Simulation summary

| compound | symmetry | system | theory | remark | result | observed |
|---|---|---|---|---|---|---|
| monoclinic Li₃H₃I₂ClBr₃ | Cm | biaxially strained by +0.5% in the (001) plane | DFT-PBEsol | without LO-TO splitting | ω_max(Γ) 2387 1/cm | - |
| monoclinic NaAgAl₂S₂Te₂ | C2 | - | LAK | doubtful: it includes the strain energy of another functional's geometry | excess enthalpy over a mechanical mixture of I212121 AgAlSTe and I212121 NaAlSTe -6.441 meV atom⁻¹ | - |
| CaRuN | P42/mmc | - | hybrid DFT (HSE06) | - | density of states within about 0.2 eV of the Fermi energy 0.416 states/eV per atom; Voigt–Reuss–Hill shear modulus 70.24 GPa; Hill-averaged Young's modulus 178.9 GPa; c11 411.4 GPa; c12 83.41 GPa; c13 60.23 GPa | - |
| MgO | Fm-3m | - | DFT-PBEsol | - | Voigt–Reuss–Hill shear modulus 127.7 GPa; Hill-averaged Young's modulus 303.0 GPa; c11 300.5 GPa; c12 91.70 GPa; c44 146.0 GPa; Poisson's ratio from the Hill-averaged bulk and shear moduli 0.187 | shear modulus = 131 GPa (periclase, 298 K, VRH aggregate from single-crystal moduli), Young's modulus = 300 GPa (cubic, polycrystal, 293 K), C11 = 297.8 GPa (periclase, single crystal, 298 K), C12 = 95 GPa (periclase, single crystal), C44 = 156 GPa (periclase, single crystal), Poisson's ratio = 0.185 (rock salt, 300 K, Hill average of single-crystal constants, ultrasonic pulse) |
| orthorhombic Na₃TaS₂Se₂ | Fmm2 | - | r2SCAN+D3(BJ) | - | orientationally averaged effective hole mass (harmonic average) 0.763 m_e | - |
| tetragonal HfGeO₄ | I4₁/amd | - | HLE16 | - | direction-averaged optical dielectric constant 3.921; static refractive index n(0) averaged over directions 1.980; extraordinary minus ordinary refractive index 0.099 | - |
| PdPtNi2GeSi | P4mm | -2.4% uniaxial strain along [110] | MACE-MPA-0 (machine-learned potential) | - | atomic volume 13.3 A^3/atom | - |
| rhombohedral Pb₃Mg₂S₅ | R3̄m | - | DFT-PBEsol | - | computed lowest direct band-gap energy E_dir 0.891 eV | - |
| monoclinic Ge₂TeSe₄S₂ | C2 | - | r2SCAN+rVV10 | - | lowest optical-branch frequency at the BZ center (negative for an imaginary mode) 65.18 1/cm | - |
| trigonal Al₆As₅Sb | P3m1 | - | DFT (r2SCAN) | - | computed band gap 1.09 eV | - |
| Nb2Fe | P-3m1 | on the lattice of Nb2Ru | hybrid DFT (HSE06) | - | total magnetic moment per atom 0.52 μB per atom | - |
| trigonal LuScN₂ | P3m1 | - | DFT-PBEsol | without LO-TO splitting | ω_max(Γ) 614 1/cm | - |
| hexagonal HfS | P6₃/mmc | - | DFT-PBEsol | without LO-TO splitting | ω_max(Γ) 335 1/cm | - |
| GaTaO4 | Cmmm | - | hybrid DFT (HSE06) | - | computed band gap 3.56 eV | GaTaO4 (P2/c): band gap = 4.61 eV (powder, diffuse reflectance) |
| MgZnO2 | Cmmm | +1% biaxial strain in the (001) plane | WC | - | atomic volume 12.6 A^3/atom | - |
| trigonal Pd₂In₃ | P3̄m1 | uniaxial strain ε = -2% along [112̄0] | DFT (r2SCAN) | doubtful: the k-mesh, or the interpolation on it, may be too coarse; without LO-TO splitting | ω_max(Γ) 179 1/cm | - |
| monoclinic Mg₄CdO₅ | C2/m | - | hybrid DFT (HSE06) | - | computed band gap 4.41 eV | - |
| orthorhombic K₃Na₂AgTe₃ | Amm2 | - | DFT-PBEsol | - | orientationally averaged effective hole mass (harmonic average) 0.420 m_e | - |
| rhombohedral YCd₂SbO₆ | R3 | +0.75% shear, axes [0001] and [112̄0] | mBJ | - | computed band gap 3.88 eV | - |
| InAlP2 | P3m1 | at 1 GPa | mBEEF | - | atomic volume 22.7 A^3/atom | - |
| hexagonal Mo₄AlC₂As | P6̄m2 | - | hybrid DFT (HSE06) | - | computed band gap 0.00 eV | - |
| FePd | I41/amd | +1% biaxial strain in the (001) plane, other dimensions held | DFT (r2SCAN) | without LO-TO splitting | ω_max(Γ) 210 1/cm | - |
| tetragonal K₂GaH₅ | P4/mmm | - | N12 | - | incompressibility 22 GPa | - |
| rhombohedral Sn₂Cd₃SSe₄ | R3m | - | DFT (LDA) | doubtful: it includes the strain energy of another functional's geometry | formation energy -0.48 eV atom⁻¹ | - |